DFT results

| crystal | symmetry | system | functional | remark | result | measured |
|---|---|---|---|---|---|---|
| CdSr2O3 | C2/c | - | GGA-PBEsol | doubtful | hole eff. mass (directional harmonic avg.) 1.518 m_0 | - |
| trigonal Rh₄NiFe₅ | P3m1, trigonal | - | GGA-PBEsol | - | average volume per atom 12.3 A^3/atom | - |
| MgInVCl6 | P312 | - | HSE12s | - | total magnetic moment per atom 0.22 μB per atom | - |
| trigonal LaTiNbO₆ | P3̄1c, trigonal | - | GGA-PBEsol | without LO-TO splitting | top zone-centre optical mode 723 cm^-1 | - |
| monoclinic Ca₂Fe₂N₃ | C2/m, monoclinic | -2.4% uniaxial strain along [010], other dimensions held | r²SCAN | - | mean nearest-neighbour distance 1.997 Å; min. N–1NN distance 1.790 Å; distance from N to its farthest first-shell neighbor 1.924 Å | - |
| Zn3SbI3 | Pm | - | PET-OMat-S (machine-learned potential) | without LO-TO splitting | top zone-centre optical mode 231 cm^-1 | - |
| monoclinic AcLaTl₂Te₃Se | C2/m, monoclinic | +1% biaxial strain in the (001) plane | HSE | - | electron effective mass m* 0.66 m_0 | - |
| tetragonal HfZr₂Mg₃ | I4/mmm, tetragonal | - | r²SCAN | - | density ρ 5.586 g/cm3; mean nearest-neighbour distance 3.023 Å; cell parameter a 4.947 Å; unit cell dimension c 21.08 Å; average of the 8 shortest interatomic distances from the Mg site 3.034 Å | - |
| monoclinic IrSbTe | P2₁/c, monoclinic | - | r²SCAN | - | shear modulus (VRH average) 77.22 GPa; Hill Young's modulus E_H 192.6 GPa; Poisson's ratio (Hill) 0.247; longitudinal sound velocity v_l (polycrystalline) 4.676 km/s; S-wave velocity of the polycrystalline material 2.709 km/s; Debye temperature (elastic) 313.7 K | - |
| tetragonal Co₂Ag₃Al₃ | P4/mmm, tetragonal | - | GGA-PBEsol | - | density ρ 7.735 g/cm3; mean nearest-neighbour distance 2.543 Å; cell parameter a 3.009 Å; unit cell dimension c 12.38 Å; average of the 14 shortest interatomic distances from the Ag site 2.841 Å | - |
| monoclinic ordered Si₁.₅Ge₀.₅C₃ | Cm, monoclinic | -2.4% uniaxial strain along [100] | r²SCAN | - | strong optical absorption onset E_onset at 10 μm⁻¹ 3.792 eV; reflectance (589 nm) 23.33 %; optical constant n at 589 nm 2.868; optical extinction coefficient at a wavelength of 589 nm 0.030; optical constant n at 193 nm 3.637; optical extinction coefficient at a wavelength of 193 nm 1.461 | - |
| LuNiSi | I41md | on the lattice of CeNiSi | GGA-PBEsol | - | mean nearest-neighbour distance 2.538 Å; average of the 12 shortest interatomic distances from the Lu site 3.036 Å | - |
| monoclinic AlB₂N₃ | Cm, monoclinic | at 1.5 GPa | GLLB-SC | - | electron effective mass m* 1.03 m_0 | - |
| monoclinic Sn₂NbTe₄ | C2/m, monoclinic | - | GGA-PBEsol | - | electronic density of states near the Fermi level (within about 0.2 eV) 0.530 states/eV per atom | - |
| orthorhombic LiSb₃O₄Br₂ | Amm2, orthorhombic | on the lattice of LiSb3O4Cl2 | HSE | - | mean nearest-neighbour distance 2.317 Å; average first-shell bond length around the Br site 3.496 Å | - |
| trigonal TaSn₃SSe₇ | P3m1, trigonal | - | r2SCAN+D3(BJ)-ATM | - | enthalpy of formation -0.54 eV per atom | - |
| tetragonal YScAu₂Cd₂ | P4/mmm, tetragonal | -1.5% biaxial strain in the (110) plane | r²SCAN | - | (110) out-of-plane strain 1.097 % | - |
| cubic columbium | Fd3̄m, cubic | - | TM | - | average volume per atom 18.5 A^3/atom | Nb (Im-3m): volume = 18.56 Å³/atom (diffraction) |
| SnTa2TiO8 | P2/m | at 7.5 GPa | GGA-PBEsol | - | electronic density of states near the Fermi level (within about 0.4 eV) 0.372 states/eV per atom; spin polarisation near the Fermi level 31.23 %; max. atomic spin moment m_s 0.560 μB | - |
| Hf5Sb4 | I4/m | - | r²SCAN | - | average volume per atom 25.2 A^3/atom | - |
| monoclinic CuHg₂GaSe₃S | Cm, monoclinic | Cm order with 50% unlike pairs | r²SCAN | - | total energy with respect to the Cm configuration with 67% unlike-atom pairs -8.373 meV/atom | - |
| trigonal ordered MoS₀.₅Se₁.₅ | P3m1, trigonal | -3% biaxial strain in the (0001) plane | GFN1-xTB (tight binding) | doubtful: it relaxed to a cell whose proportions differ from the given one's by over 8% | computed E_gap 1.10 eV | - |
| rhombohedral Sc₄RuCo₂Zn | R3̄m, rhombohedral | - | GGA-PBEsol | without LO-TO splitting | top zone-centre optical mode 271 cm^-1 | - |
| Li4IrO4 | I4/m | - | BEEF-vdW | not the ground state; doubtful | electron effective mass m* 4.64 m_0 | - |
| hexagonal TaNi₇ | P6̄m2, hexagonal | - | HSE | doubtful: a missing or small moment may come from starting with too little spin, or none | shear modulus (VRH average) 84.71 GPa; Hill Young's modulus E_H 225.6 GPa; stiffness matrix element C11 350.1 GPa; stiffness matrix element C12 173.5 GPa; stiffness matrix element C13 140.4 GPa; stiffness matrix element C33 400.1 GPa | - |
| Ge2In2S5 | P-3m1 | - | r²SCAN | - | hole eff. mass (directional harmonic avg.) 0.638 m_0 | - |
| hexagonal VAu₂ | P6/mmm, hexagonal | - | GGA-PBEsol | not the ground state; doubtful | enthalpy of formation 0.10 eV per atom | - |
| V10NbW | P2/m | - | HSE | doubtful: it includes the strain energy of another functional's geometry | ΔE vs. C2/m order -3.364 meV/atom | - |
| orthorhombic Fe₇Ni | Pmmm, orthorhombic | - | LDA | - | total magnetic moment per atom 2.15 μB per atom | - |
| RuPt | Pm-3m | - | LDA | - | electronic density of states near the Fermi level (within about 0.2 eV) 1.349 states/eV per atom; mean Fermi velocity ⟨v_F⟩ 4.165 10⁵ m/s | - |
| orthorhombic Cu₃Bi | Pmmn, orthorhombic | - | PET-OMat-S (machine-learned potential) | without LO-TO splitting | top zone-centre optical mode 214 cm^-1 | - |
| cubic titanium(IV) telluride | Pa3̄, cubic | - | r2SCAN+D3(BJ) | - | density ρ 6.201 g/cm3; mean nearest-neighbour distance 2.859 Å; cell parameter a 6.873 Å; shortest Ti nearest-neighbor distance 2.859 Å | TiTe2 (P-3m1): density = 6.24 g/cm³ |